| Compound | Space group | System | Method | Result | experimental value |
|---|---|---|---|---|---|
| cubic F₆KMnRb | F4̄3m, No. 216 | (110) face, 11.8 Å film | DFT-HSE06 | VBM depth below vacuum 9.67 eV | - |
| rhombohedral C₅MoTi₂Zr₂ | R3m, No. 160 | neutral Ti on the Zr site (site 1 of 2), 40-atom cell | DFT-r2SCAN | average outward displacement of the defect's nearest neighbors -0.076 Å; largest displacement of a host atom 0.146 Å | - |
| rhombohedral GaInP₂ | R3̄m, No. 166 | substitutional Hg on the In site, 1 in 8 | B3PW91 | theoretical maximum gap around the Fermi energy 0.201 eV; theoretical electronic gap between occupied and empty levels 0.000 eV | undoped GaInP2 (alloy, F-43m): band gap 1.9 eV (295 K) |
| NaCrSe2 | R3m | (11-20) surface, 7.4 Å film | DFT-HSE06 | magnetization M 0.75 Bohr magnetons per atom | - |